| Crystal | Symmetry | Case | Method | Remark | Result | measured |
|---|---|---|---|---|---|---|
| La4AlGa3 | Cm, monoclinic | +1% biaxial strain parallel to (001) | vdW-DF3-opt1 | - | density of states within about 0.2 eV of the Fermi level 1.096 states/eV per atom | - |
| CsCl-type VRu | - | +1% biaxial strain parallel to (110) | GW (G₀W₀@PBE) | - | density of states within about 0.2 eV of the Fermi level 1.702 states/eV per atom; mean Fermi velocity 2.628 10⁵ m/s | - |
| rock-salt BaO | - | strained +1.5% in shear between [001] and [110] | r2SCAN | without LO-TO splitting | highest zone-center phonon frequency 105 cm⁻¹ | unstrained BaO (Fm-3m): highest zone-centre phonon = 146 cm⁻¹ (infrared TO mode) |
| Ta2CrMn2Fe | C2/m | - | r2SCAN | doubtful | density 11.74 g/cm³; mean distance to the nearest neighbour 2.546 Å; lattice constant a 8.302 Å; lattice constant b 4.959 Å; lattice constant c 4.836 Å; β of the conventional cell 124.6 ° | - |
| MgCuAl4 | C2/m, monoclinic | - | HSE06 | - | bulk modulus 76 GPa | - |
| HfV3Si2C2 | P3m1, trigonal | - | HSE06 | - | formation energy -0.65 eV per atom | - |
| PtPd2 | Cmcm, orthorhombic | - | r²SCAN-L | - | volume 15.4 Å³ per atom | - |
| MoSiC2 | P63mc, hexagonal | - | PBEsol | without LO-TO splitting | highest zone-center phonon frequency 778 cm⁻¹ | - |